Simulation summary

* ordered In₀.₅Ga₁.₅O₃ (Cm, no. 8): HSE06@PBE calculated minimum direct energy gap 3.488 eV [expt.: In0.5Ga1.5O3 (alloy, monoclinic beta-Ga2O3 type (dominant), C2/m): band gap = 4.55 eV (film)]
* Hf₄WC₅ (R-3m, no. 166): DFT (PBE) ΔHf -0.79 eV per atom
* pyrite-type PdSe₂, biaxially strained by +1.5% in the (110) plane, cell otherwise fixed: TPSS near-Fermi-level density of states (DOS, window half-width ≈ 0.4 eV) 0.595 states/eV per atom
* Fe₁₅Co (Pm-3m, no. 221): DFT (PBEsol) ΔHf 0.00 eV per atom
* TiMoRe₂ (Fm-3m, no. 225), biaxially strained by -1% in the (110) plane: SCAN V/N 14.7 Å3/atom
* KHSO₄ (P2₁/c, no. 14): HSE06@PBE calculated minimum direct energy gap 7.543 eV
* MnNiBi₂ (P-3m1, no. 164): DFT (PBE) ΔHf 0.11 eV per atom
* Ti₃Mo₃SiGe₂ (P-62m, no. 189): PET-OMat-S (machine-learned potential) V/N 15.6 Å3/atom
* ordered Ga₀.₅Al₀.₅N (Cm, no. 8), 44% unlike-species pairs, Cm ordering: hybrid DFT (HSE06) (remark: doubtful: it includes the strain energy of another functional's geometry) energy per atom referenced to the Cm-ordered phase with 56% unlike pairs 1.430 meV per atom
* NbTaC (P3m1): DFT (PBEsol) near-Fermi-level density of states (DOS, window half-width ≈ 0.2 eV) 0.296 states/eV per atom, average band velocity magnitude at EF 3.201 10⁵ m/s
* GdCo₂SnGe (I4mm, no. 107): DFT (PBE) net magnetic moment μ 1.42 μB/atom
* BaNi₂As₂ (C2/m, no. 12), biaxially strained by -0.8% in the (001) plane: WC near-Fermi-level density of states (DOS, window half-width ≈ 0.2 eV) 0.689 states/eV per atom
* HfSnO₄ (Pmn2₁, no. 31), under 2 GPa pressure: DFT (PBE) calculated band gap 2.25 eV
* ordered Ta₀.₄Nb₀.₆N (P-6m2, no. 187): PET-MAD-S 1.6 (machine-learned potential) elastic modulus C44 210.6 GPa
* α-quartz SiO2 (P3221): PET-MAD-S 1.6 (machine-learned potential) V/N 12.6 Å3/atom [expt.: volume = 13.03 Å³/atom (diffraction)]
* CsCu2Br3 (Cmcm), -1% uniaxial strain along [010]: PET-OMAD-S (machine-learned potential) V/N 27.7 Å3/atom [expt.: unstrained CsCu2Br3 (Cmcm): volume = 29.52 Å³/atom (diffraction)]
* ZrSiC₂ (P6₃mc, no. 186): DFT (PBE) cell length a 3.313 angstrom, unit-cell parameter c 11.30 angstrom, density ρ 4.429 g/cm³, nearest-neighbor distance averaged over all atoms 1.983 angstrom, shortest Si–neighbor distance in the first coordination shell 1.906 angstrom, first-shell Si bond distance (max.) 1.995 angstrom
* InPS₂Te₂ (C2, no. 5): PBE+D3(BJ) (remark: doubtful) cell length b 9.517 angstrom
* Rh5B4 (P63/mmc), +2% uniaxial strain along [11-20]: DFT (PBEsol) near-Fermi-level density of states (DOS, window half-width ≈ 0.4 eV) 0.333 states/eV per atom, E_strain 2.503 meV per atom, uniaxial stress σ (positive in tension) 3.938 GPa
* ZrSi₃O₈ (Immm, no. 71): mBJ calculated minimum direct energy gap 4.630 eV
* CuP₂ (P2₁/c, no. 14), biaxially strained by +1% in the (010) plane, cell otherwise fixed: GLLB-SC calculated band gap 1.50 eV [expt.: unstrained CuP2 (P21/c): band gap = 1.55 eV (optical absorption edge at room temperature)]
* LiFePO4 (I-4): DFT (r2SCAN) largest atomic spin magnetic moment 3.571 μ_B [expt.: LiFePO4 (olivine, Pnma): ordered moment = 3.8 μB (for Fe, neutron diffraction)]
* La₂YLuO₆ (Pm, no. 6), under uniaxial strain of -3% in the [001] direction, other dimensions fixed: DFT (PBE) nearest-neighbor distance averaged over all atoms 2.264 angstrom, shortest La–neighbor distance in the first coordination shell 2.315 angstrom, first-shell La bond distance (max.) 2.693 angstrom
* PbSn3Se8 (Cmmm): DFT (PBE) near-Fermi-level density of states (DOS, window half-width ≈ 0.4 eV) 0.644 states/eV per atom
* Cd2SSe (R3m), +1% biaxial strain in the (0001) plane: PBE+D3(BJ) V/N 27.2 Å3/atom
* ordered Ga₀.₅Sc₀.₅N (P-6m2, no. 187): DFT (PBE) ΔHf -0.95 eV per atom
* LaBiScAlO₆ (I-4, no. 82): SevenNet-l3i5 (machine-learned potential) frequency of the lowest Γ-point optical mode (negative values denote imaginary frequencies) -144.1 cm^-1
* PbSb₂O₆ (R-3m, no. 166): DFT (r2SCAN) V/N 12.9 Å3/atom [expt.: PbSb2O6 (P-31m): volume = 14.49 Å³/atom (diffraction)]
* NaCl-type LiH, uniaxial strain ∥ [111]: +1.6%: PBEsol+D3(BJ) (remark: without LO-TO splitting) highest-frequency Γ mode without LO–TO splitting 687 cm^-1 [expt.: unstrained LiH (Fm-3m): highest zone-centre phonon = 592.4 cm⁻¹]
* Sn₇Si₅ (P3m1, no. 156): DFT (PBE) V/N 29.3 Å3/atom
* CdSnGe₂O₇ (C2, no. 5), biaxially strained by -0.8% in the (001) plane: DFT (PBEsol) me* 0.24 mₑ
* CoRh (P-6m2, no. 187): DFT (PBE) density ρ 10.47 g/cm³, nearest-neighbor distance averaged over all atoms 2.600 angstrom, cell length a 2.658 angstrom, unit-cell parameter c 4.197 angstrom, average distance from the Rh site to its 12 nearest neighbors 2.629 angstrom